Simulation summary

[r2SCANh] AsSeI [P21/c, No. 14], on the r2SCAN+rVV10 structure: theoretical band gap = 2.10 eV
[r2SCAN+rVV10] rhombohedral CrBr3: formation energy = -1.08 eV/atom [expt.: formation enthalpy -427 kJ/mol (298 K)]
[r2SCAN+rVV10] Ba2ZnWO6 [Fm-3m]: static dielectric constant ε_0 = 28.8 [expt.: static permittivity 29.1 (ceramic, at 6.8 GHz, sintered at 1330 C)]
[revTPSS] zinc-blende BeS: mean atomic volume = 14.5 Å^3/atom
[DFT-PBEsol] half-Heusler TiPtSn: unit-cell edge length a = 6.154 angstrom [expt.: a = 6.16 Å (diffraction)]
[DFT-PBEsol] Pb2NbO2(SeO3)2Cl [P21, No. 4]: formation energy = -1.48 eV/atom
[revTPSS] Si (remark: without LO-TO splitting): highest optical phonon frequency at Γ = 513 cm⁻¹ [expt.: highest zone-centre phonon 520.2 cm⁻¹ (diamond, single crystal, 298 K, Raman scattering)]
[r2SCANh] BaY2CuO5 [Pnma, No. 62]: theoretical direct band gap = 3.03 eV
[optB86b-vdW] Bi2ZnB2O7 [Pba2, No. 32]: G (polycrystalline average) = 46.0 GPa, E (polycrystalline average) = 120 GPa, isotropic transverse contraction ratio = 0.305, elastic tensor component C11 = 170 GPa, elastic tensor component C12 = 69.4 GPa, elastic tensor component C13 = 70.1 GPa
[vdW-DF3-opt2] Ni3P [I-4]: spin moment per Ni atom = 0.00 μB
[BEEF-vdW] Pt2B [P63/mmc, No. 194]: unit-cell edge length a = 2.959 angstrom, unit-cell parameter c = 10.466 angstrom
[DFT-HSE06] KSi2P3 [C2/c]: unit-cell edge length a = 10.168 angstrom, length of lattice vector b = 10.167 angstrom, unit-cell parameter c = 21.239 angstrom, angle between the a and c axes = 96.88 °
[PET-OMat (a learned potential that was trained on PBE), at its own relaxed structure and not DFT's] Hf3Ge2 [P4/mbm]: formation energy = -0.69 eV/atom
[LAK] CuSiO3·H2O [R-3, No. 148]: unit-cell edge length a = 14.653 angstrom, unit-cell parameter c = 7.806 angstrom [expt.: a = 14.61, c = 7.8 Å (dioptase (phenacite type))]
[revTPSS] skutterudite CoAs3 (remark: without LO-TO splitting): highest optical phonon frequency at Γ = 328 cm⁻¹
[vdW-DF-cx] Li2Mo2O5(SeO3)2 [Pmn21]: unit-cell edge length a = 8.284 angstrom, length of lattice vector b = 16.712 angstrom, unit-cell parameter c = 19.288 angstrom
[rVV10] rutile FeF2 [P42/mnm, No. 136] (remark: in its own antiferromagnetic order): magnetic moment per atom = 0.00 μB/atom [expt.: FeF2 (amorphous): saturation moment per atom 1.3 μB (film, approximate; saturated at high field, below 21 K, magnetization)]
[HSE06 with spin-orbit coupling] Cs3Nb2AsSe11 [Cc], on the r2SCAN+rVV10 structure: theoretical band gap = 1.92 eV
[r2SCAN0, Reuss's bound, as under hydrostatic pressure] rhombohedral Bi2Te3 [R-3m]: bulk modulus K = 16 GPa [expt.: bulk modulus 37.4 GPa (at room temperature)]
[LC-ωPBE] orpiment (As2S3) [P21/c], on the r2SCAN+rVV10 structure: theoretical direct band gap = 7.75 eV [expt.: As2S3 (phase not stated): smallest direct gap 2.8 eV (single crystal, absorption)]
[vdW-DF2] orthorhombic CaGeO3 perovskite: bulk modulus K = 142 GPa [expt.: bulk modulus 198 GPa (perovskite)]
[LAK] CaB6 [Pm-3m, No. 221]: unit-cell edge length a = 4.148 angstrom [expt.: a = 4.145 Å (cubic)]
[r2SCANh] ilmenite NiTiO3 [R-3]: theoretical direct band gap = 3.83 eV
[DFT (LDA)] LaIr2 [Fd-3m, No. 227]: formation energy = -0.70 eV/atom